[PBE+U] monoclinic SnCr3PbO9 (space group Cc, no. 9): volume = 14.9 Å³ per atom
[DFT (PBEsol)] trigonal Al2CrTi3C2 (space group P3m1, no. 156): volume = 12.8 Å³ per atom
[HISS+SOC] tetragonal Pb4TiZr4Sc (space group P4/m, no. 83): volume = 23.0 Å³ per atom
[PET-OMat-S+D3(BJ) (machine-learned potential)] CO2 (space group R-3c), at 1 GPa: volume = 13.8 Å³ per atom [expt.: CO2 (Pa-3) at ambient pressure: volume 14.82 Å³/atom (150 K, diffraction)]
[r²SCAN+D3(BJ)] orthorhombic C4H6N2S2Pb (space group Pmmn, no. 59): volume = 14.1 Å³ per atom
[MACE-MPA-0 (machine-learned potential)] fcc Pt: volume = 15.7 Å³ per atom [expt.: volume 15.09 Å³/atom (diffraction)]
[HSE06 hybrid DFT] tetragonal BiAu3 (space group I4/mmm, no. 139): volume = 20.4 Å³ per atom
[r2SCAN meta-GGA] tetragonal AlMo2Ti3 (space group P4/mmm, no. 123): volume = 16.0 Å³ per atom
[r2SCAN meta-GGA] cubic Co2ZrMg (space group Fm-3m, no. 225): volume = 14.3 Å³ per atom
[optB88-vdW] trigonal Bi2Zn (space group P-3m1, no. 164): volume = 28.6 Å³ per atom
[r2SCAN meta-GGA] cubic Y2SbTe (space group Fd-3m, no. 227): volume = 29.7 Å³ per atom
[revPBE0] orthorhombic UK2O4 (space group Cmmm, no. 65): volume = 22.1 Å³ per atom [expt.: UK2O4 (I4/mmm): volume 17.62 Å³/atom (diffraction)]